Computed values

crystal & symmetry & case & experimental value & method & remark & result \\
\hline
HfZr3Mo2N6 & P-3m1 & +1% equibiaxial strain in (11-20) & - & DFT-PBEsol & - & atomic volume 11.4 Å³ per atom \\
L21 MnCo2Ga & - & - & saturation moment per atom 1.012 μB (L21 full Heusler (Cu2MnAl type), magnetometry) & PW91 & - & net spin moment 1.03 μB/atom \\
VCuO4 & Imma & uniaxial strain ε = +3% along [001] & - & PET-OMat-S (machine-learned potential) & - & ΔE vs. the undeformed cell 1.062 meV per atom; uniaxial stress (+ tensile, − compressive) 0.876 GPa \\
h-MgO & - & at 12 GPa & MgO (magnesia, Fm-3m) at ambient pressure: density 3.58 g/cm³ & DFT-PBEsol & - & a 3.400 angstrom; unit-cell edge length c 4.095 angstrom; mass density 3.265 g/cm^3; ⟨d_NN⟩ 1.963 angstrom; minimum first-shell distance around O 1.963 angstrom; largest O–ligand distance in the first coordination shell 2.047 angstrom \\
NaAgO & I4/mmm & - & - & SevenNet-0 (machine-learned potential) & - & formation energy -0.84 eV per atom \\
W2TeO9 & Cmmm & - & - & DFT-PBEsol & - & atomic volume 14.9 Å³ per atom \\
PbGe4 & I-4m2 & +2.4% biaxial strain in the (001) plane & - & optB88-vdW & - & calculated energy gap 0.00 eV \\
InNbC2 & P63mc & - & - & DFT-PBEsol & - & mass density 6.387 g/cm^3; ⟨d_NN⟩ 2.050 angstrom; a 3.562 angstrom; unit-cell edge length c 10.96 angstrom; ⟨d_NN⟩ (Nb site, 4-fold coordination) 2.073 angstrom \\
CoNi2Cu2 & R3m & - & - & vdW-DF & doubtful: it includes the strain energy of another functional's geometry & formation energy 0.11 eV per atom \\
LaHfNO2 & I212121 & - & LaHfNO2 (Pnma): band gap 3.35 eV & hybrid DFT (HSE06) & - & calculated lowest direct bandgap 3.871 eV \\
HfPt3Se8 & - & sheet, +0.8% biaxial strain in its plane & - & PET-OMat-S (machine-learned potential) & - & ΔE vs. the undeformed cell 1.103 meV per atom; avg. in-plane σ_2D (tension > 0) 0.552 N/m \\
MgMnS2 & C2/m & - & - & DFT-PBE & doubtful & hole effective mass m_h* harmonically averaged over directions 0.653 m_e \\
WO3 & Cmcm & - & - & MACE-MPA-0 (machine-learned potential) & without LO-TO splitting & maximum zone-center phonon frequency (no LO-TO splitting) 867 cm-1 \\
spinel Ni2GeO4 & - & - & - & DFT (r2SCAN) & - & net spin moment 0.00 μB/atom \\
Mg4SnSe4Te & R3m & - & - & PET-OMat-S (machine-learned potential) & - & atomic volume 23.4 Å³ per atom \\
Na3CaYSe4 & P-43m & - & - & DFT (r2SCAN) & - & hole effective mass m_h* harmonically averaged over directions 1.227 m_e \\